{"formula": "CaCoRuSi2", "sg": "No. 119", "xc": "r2SCAN meta-GGA", "bulk elastic modulus [GPa]": 122}
{"formula": "Bi2SbO6", "sg": "No. 15", "xc": "HSE06 hybrid DFT", "theoretical band gap [eV]": 2.81}
{"formula": "NiTi3S6", "sg": "No. 160", "xc": "DFT (PBEsol)", "mass density [g/cm3]": 3.82, "N(EF) [per eV per atom]": 0.41}
{"formula": "chalcopyrite GaAlAs2", "sg": "I-42d", "xc": "HSE06 hybrid DFT", "theoretical smallest direct gap [eV]": 2.08, "mass density [g/cm3]": 4.46, "formation energy ΔEcp relative to the most competing phases [meV per atom]": 4}
{"formula": "K6YZr4Se10", "sg": "No. 2", "xc": "r²SCAN+rVV10", "bulk elastic modulus [GPa]": 42}
{"formula": "Ni6IrZn3Ga2", "sg": "P1", "xc": "r2SCAN meta-GGA", "E_f [eV per atom]": -0.28}
{"formula": "Zr3Al8C8S2", "sg": "P-3m1", "xc": "r2SCAN meta-GGA", "total magnetic moment per atom [μ_B/atom]": 0.00}
{"formula": "Rb8CrMo7Sb8O48", "sg": "Cm", "xc": "HSE06 hybrid DFT", "theoretical band gap [eV]": 2.55}
{"formula": "GaIrV2O8", "sg": "No. 12", "case": "pH: 7", "xc": "a Pourbaix diagram (r²SCAN+U, with tabulated energies of ions and oxides)", "Gibbs free energy relative to the stable Pourbaix phases at 1.23 V and pH 7 [eV per atom]": 0.11, "fraction of non-O, non-H atoms dissolved or released as gas at pH 7 and 1.23 V [%]": 50, "Pilling–Bedworth ratio for the O-containing solids formed at pH 7 and 1.23 V": 0.4}
{"formula": "MgPtGa2 (111) surface", "sg": "No. 63", "xc": "r2SCAN meta-GGA", "specific surface energy [J/m^2]": 1.13}
{"formula": "Mg2VO3", "sg": "No. 71", "xc": "HSE06 hybrid DFT", "theoretical smallest direct gap [eV]": 3.36, "mass density [g/cm3]": 4.30, "formation energy ΔEcp relative to the most competing phases [meV per atom]": 0}
{"formula": "BaLa9Al2N8", "sg": "No. 99", "xc": "r2SCAN meta-GGA", "surface energy for the energetically favored orientation and termination [J/m^2]": 0.62}
{"formula": "Y3Pd8Si8", "sg": "No. 123", "xc": "r2SCAN meta-GGA", "E_f [eV per atom]": -0.80}
{"formula": "6H-BN", "sg": "P63mc", "case": "(11-20) surface", "xc": "r²SCAN+rVV10", "specific surface energy [J/m^2]": 3.10}
{"formula": "La5YSc3Al6HfO23N", "sg": "C2", "xc": "HSE06 hybrid DFT", "volume per atom [Å^3/atom]": 12.7}
{"formula": "Sc6FePd2", "sg": "No. 189", "xc": "r2SCAN meta-GGA", "mass density [g/cm3]": 4.92, "formation energy ΔEcp relative to the most competing phases [meV per atom]": 81, "energy of cohesion [eV per atom]": 4.50, "N(EF) [per eV per atom]": 1.05}